First-principles data

When Lu2ScInN in P4/mmm is calculated with HSE06, the computed band gap is 0.00 eV.
When C2H7N3O2 in P-1 (at 3 GPa) is calculated with HSE06+D3(BJ), the computed band gap is 5.04 eV.
When KHCl2 in R-3m is calculated with HSE06, the computed band gap is 6.59 eV.
We ran LDA on IrTe6Br3 in R-3c (+0.75% uniaxial strain along [0001]) and found that its computed band gap is 0.94 eV.
When cubic spinel zinc gallium oxide (uniaxially strained by +1.6% along [001]) is calculated with r2SCAN, the computed band gap is 3.12 eV.
We ran HSE06@PBE on Mg2CdZnO4 in Pm (uniaxially strained by -0.8% along [100]) and found that its computed band gap is 2.99 eV.
When CsI3 in R-3m is calculated with TPSS, the computed band gap is 2.01 eV. Experimentally, CsI3 (Pnma) has a band gap of 1.79 eV (single crystal).
When NaNbS2 in P-6m2 is calculated with LDA, the computed band gap is 0.41 eV.
We ran HSE06 on Cu2HfTe3 in C2/m (uniaxially strained by -1.2% along [100]) and found that its computed band gap is 0.71 eV.
When Ta4V6GeSi in P-3m1 (+1% biaxial strain in the (0001) plane) is calculated with r2SCAN, the computed band gap is 0.00 eV.
We ran SCAN+rVV10 on Sr4Al6O12S in I-43m and found that its computed band gap is 3.67 eV.
We ran HSE06 on BaCuSO in Pmmm (uniaxially strained by +0.75% along [001]) and found that its computed band gap is 0.00 eV.
We ran WC on Hg4STe3 in P-43m (+1.5% (001) biaxial strain, out-of-plane dimension fixed) and found that its computed band gap is 0.00 eV.
When La2Pd3PtAgGa3 in Cm (-1% biaxial strain in the (001) plane) is calculated with HSE06, the computed band gap is 0.00 eV.
When CsGdO2 in P63/mmc is calculated with HSE06, the computed band gap is 3.94 eV.
When CoTi3Cu4 in P4mm is calculated with HSE06, the computed band gap is 0.00 eV.
We ran PBEsol on Ba2CuO2F2 in I4/mmm (external pressure of 4 GPa) and found that its computed band gap is 0.00 eV.
We ran HSE06 on Cr3Pt5 in P4/mmm and found that its computed band gap is 0.00 eV.
When MgGa2SiO6 in R3 is calculated with r2SCAN0, the computed band gap is 6.83 eV.
We ran PBEsol0 on Hf3Se5Te in R3 and found that its computed band gap is 1.52 eV.
When PdPt3Si4 in P-1 (uniaxially strained by -3% along [100]) is calculated with AM05, the computed band gap is 0.00 eV.
When ScCuS2 in R-3m is calculated with PBEsol, the computed band gap is 1.01 eV. In the lab, ScCuS2 (P3m1) shows a band gap of 1.8 eV (optical absorption).
We ran HSE06 on Mg2Zn6S5Se3 in P3m1 and found that its computed band gap is 2.70 eV.
We ran GW (G0W0@r2SCAN) on C5H5Br2N in Pca2_1 (external pressure of 3 GPa) and found that its computed band gap is 4.71 eV.
We ran ωB97X on HfZr3Si2C6 in P3m1 and found that its computed band gap is 5.31 eV.
We ran r2SCAN0 on C12H4Br4O2 in P2_1/c and found that its computed band gap is 2.21 eV.
When AlB2-type niobium diboride in P6/mmm (biaxial ε∥ = +3.6%, (10-10) plane) is calculated with HSE06, the computed band gap is 0.00 eV. Experimentally, unstrained NbB2 (P6/mmm) has a band gap of 0 eV (a metal, no gap).
We ran LDA on SnSi2 in P3m1 and found that its computed band gap is 0.00 eV.
When V6PtAl in Pm-3 is calculated with PBEsol, the computed band gap is 0.00 eV.
We ran r2SCAN on TbCuAs2 in P4/nmm (biaxial ε∥ = +0.75%, (001) plane) and found that its computed band gap is 0.00 eV.
We ran HSE06+D3(BJ) on argentic fluoride in Cmce (remark: doubtful: a missing or small moment may come from starting with too little spin, or none) and found that its computed band gap is 0.00 eV. Measurements on AgF2 (alpha-AgF2, Pbca) find a band gap of 2.2 eV (ceramic, spectroscopic ellipsometry).
When Fe3Ga2Si4 in Cmcm is calculated with HSE06, the computed band gap is 0.00 eV.